DFT (PBE) run on matlockite-type BaFI, uniaxial ε_[110] = -2.25%, ε⊥ = 0 finished: static k value = 9.8; vs experiment: unstrained BaFI (P4/nmm): static permittivity 8.8
DFT (PBEsol) run on LiBr, freestanding sheet finished: calculated min. direct gap = 5.408 eV